1. CuNdSb2 in P4/nmm, tetragonal: DFT-r2SCAN cell volume per atom 24.1 Å3/atom; vs measured: volume = 23.15 Å³/atom (diffraction)
2. PdZnO2 in P4_2/mmc, tetragonal: DFT-r2SCAN density ρ 6.92 g/cm3, energy relative to competing phases 60 meV atom⁻¹, cohesion energy 3.86 eV per atom
3. Ga2NiMgCu4S8 in I-4m2, tetragonal, wavelength: 555, thickness: 200: r2SCAN, from the optical spectrum Drude plasma frequency 1.45 eV
4. LuSbS3 in Pnma, orthorhombic, temperature: 300: Boltzmann equation in PET-MAD, on a structure that the potential relaxed and DFT didn't isotropic average of the lattice thermal conductivity κl at 300 K from MLP-based BTE calculations 3.15 W m⁻¹ K⁻¹, lattice thermal conductivity along the most conductive direction at 300 K from the Boltzmann transport equation with a machine-learned potential 6.51 W m⁻¹ K⁻¹, lattice thermal conductivity along the least conductive direction at 300 K (BTE, machine-learned potential) 1.23 W m⁻¹ K⁻¹, highest-to-lowest directional ratio of lattice thermal conductivity κl at 300 K obtained by solving the BTE with a machine learning potential (MLP) 5.31, MLIP-BTE average κ_lat at 300 K with no isotope scattering 3.16 W m⁻¹ K⁻¹, avg. phonon linewidth/frequency (300 K, BTE, ML potential) 2.12 %
5. GeSbSe in Pnna, orthorhombic, temperature: 600, bands: hse06, carriers: electrons, doping: 19: phonons at Γ and the response to a field (r2SCAN+rVV10) static dielectric constant used in AMSET 13.4, polar phonon effective energy ħω_eff 11 meV
6. TaGa6Sr6LiO18 in R-3, rhombohedral, carriers: electrons: DFT-HSE06 smallest principal electron effective mass (HSE06) 0.40 m0, effective mass m* of electrons along the axis of largest mass from the HSE06 hybrid functional 0.44 m0, electron density-of-states effective mass (HSE06) 0.42 m0, assured conduction-band density of states effective mass at the HSE06 level 0.42 m0, electron complexity factor (HSE06) 1, assured electron Fermi-surface complexity factor Nv*K* at the HSE06 level 1
7. ErTlSe2 in R-3m, rhombohedral: r2SCAN+rVV10 B0 48 GPa
8. melanotekite (Fe2Pb2Si2O9): r2SCAN+U formation energy -2.21 eV per atom
9. Sc8N7 in P-3m1: DFT-r2SCAN (remark: the magnetic order is undecided) maximum on-site magnetic moment 0.10 Bohr magnetons, μ0M 0.04 T, Fermi-level spin polarization magnitude 32 %
10. rutile NbO2, double counting: following, bands: r2scan, kelvin: 600: r2SCAN+DMFT at 600 K, paramagnetic, with an assumed rate for phonons (remark: with mostly assumed scattering) DMFT-calculated specific electrical resistance at 600 K 41 micro-ohm cm, Seebeck coefficient S at T = 600 K from dynamical mean-field theory 3 μV/K
11. SiAsS in P-1, triclinic: r2SCAN+rVV10 B0 24 GPa
12. Ta8CN7 in Fm-3m, cubic: DFT-r2SCAN shear modulus 137 GPa, Young's modulus (Y) 364 GPa
13. chalcopyrite SnCdP2 in I-42d, tetragonal: DFT-r2SCAN cell volume per atom 25.5 Å3/atom
14. La6RhO12 in R-3: DFT-HSE06 calculated smallest valence-to-conduction band separation at the same k-point 1.48 eV, calculated band gap with SOC 1.47 eV
15. ScVIr2Sb2 in I-42d: DFT-r2SCAN shear modulus 68 GPa, Young's modulus (Y) 179 GPa
16. In2AsP in P-4m2, tetragonal, temperature: 300: Boltzmann equation in r2SCAN+rVV10 average κ_lat (r2SCAN+vdW, 300 K) 38.0 W m⁻¹ K⁻¹, κ_lat along the lowest-conductivity axis (T = 300 K, BTE, r²SCAN) 36.08 W m⁻¹ K⁻¹, κL anisotropy (max/min) at 300 K from the r²SCAN phonon BTE 1.08, average relative linewidth ⟨Γ/ω⟩ at 300 K from the r2SCAN phonon Boltzmann equation 0.80 %, relative coherence contribution to the lattice thermal conductivity at 300 K (BTE, r2SCAN) 0.00 %